We ran r2SCAN on tetragonal Li6BN2H3 (I4/mmm, #139) and found that its calculated band gap is 2.65 eV. We ran HSE06 on tetragonal SrCaSeS (P4mm, #99) and found that its calculated band gap is 3.05 eV. When tetragonal NaLaSe4 (P4/nbm, #125) is calculated with G0W0 with spin-orbit coupling, the calculated band gap is 1.78 eV. We ran PBE on LiCoAl2 (P4/mmm) and found that its calculated band gap is 0.00 eV. When tetragonal Ba2HoCu3O6 (P4/mmm, #123) is calculated with HSE06 (remark: 4f levels left out), the calculated band gap is 2.37 eV. We ran HSE06 on orthorhombic BaZnOS (Cmcm, #63) and found that its calculated band gap is 3.41 eV. Experiment gives it a band gap of 3.9 eV (powder, diffuse reflectance). When Ba2Ir3B2 (P63/mmc) (no spin) is calculated with r2SCAN, the calculated band gap is 0.00 eV. We ran HSE06 on InSiTe3 (R-3) and found that its calculated band gap is 1.40 eV. When hexagonal Be3BN3 (P63, #173) is calculated with HSE06, the calculated band gap is 5.22 eV. When monoclinic K2MnSiO5 (P21, #4) is calculated with r2SCAN+U, the calculated band gap is 2.22 eV. We ran DD-RSH-CAM with spin-orbit coupling on orthorhombic TlCaBr3 (Cmcm, #63) and found that its calculated band gap is 5.31 eV. We ran r2SCAN+rVV10 on orthorhombic Rb2Co3Se4 (Ibam, #72) and found that its calculated band gap is 0.94 eV. We ran HSE06 on rhombohedral RbLiY2S4 (R-3m, #166) and found that its calculated band gap is 3.15 eV. When rhombohedral AgBiS2 (R-3m, #166) is calculated with HSE06, the calculated band gap is 1.11 eV. As measured, AgBiS2 (phase not stated) has an optical gap of 0.9 eV (reflectivity). We ran PBE on rhombohedral Ca2RuAl3 (R-3m, #166) (spin-unpolarized) and found that its calculated band gap is 0.00 eV. When CsNa2BeCl5 (I4/mcm) is calculated with r2SCAN+rVV10, the calculated band gap is 5.31 eV. When tetragonal LiBe3O2F3 (I-4m2, #119) is calculated with HSE06, the calculated band gap is 8.41 eV. We ran PBE on goethite (FeO(OH)) (Pnma, #62) and found that its calculated band gap is 0.48 eV. When rhombohedral Cs2Mg(TeO3)2 (R-3m, #166) is calculated with r2SCAN+rVV10, the calculated band gap is 4.26 eV. When monoclinic Tl2Hg3S4 (C2/c, #15) is calculated with HSE06, the calculated band gap is 2.45 eV. In the lab, it shows an optical gap of 2.05 eV (at an unstated temperature). We ran HSE06 on rhombohedral KPt2Se3 (R-3m, #166) and found that its calculated band gap is 1.62 eV. When BeCrVO4 (Pnma) is calculated with r2SCAN, the calculated band gap is 0.62 eV. We ran PBE on cubic PdSbSe (P213, #198) and found that its calculated band gap is 0.00 eV. Experiment gives PdSbSe (phase not stated) a band gap of 0 eV (a metal, no gap). When orthorhombic BaCoO2 (Imma, #74) is calculated with r2SCAN, the calculated band gap is 0.00 eV.